WMoS3Te, 2D sheet, +0.8% in-plane biaxial strain / HSE06@PBE / calculated minimum direct band gap 1.808 eV
C26H12F6N2S4 [#2] / r²SCANh / calculated minimum direct band gap 2.075 eV
PSF3 [#31], P = 6 GPa / vdW-DF-cx / calculated minimum direct band gap 4.950 eV
Ba2AlNbO6 [Fm-3m] / HSE06 hybrid DFT / calculated minimum direct band gap 4.560 eV
beta-GaSe [P63/mmc], -1% uniaxial strain along [0001] / r2SCAN meta-GGA / calculated minimum direct band gap 1.431 eV; vs observed: unstrained GaSe (P63/mmc): smallest direct gap 1.97 eV (powder, diffuse reflectance)
K7In5Sb4O16 [#3] / HSE06 hybrid DFT / calculated minimum direct band gap 1.170 eV
PbSe [#217] / HSE06 hybrid DFT / calculated minimum direct band gap 2.767 eV / median optical transition energy 5.262 eV; vs observed: PbSe (rocksalt, Fm-3m): smallest direct gap 0.29 eV (300 K)
SeO2 [#26] / optB88-vdW / calculated minimum direct band gap 4.090 eV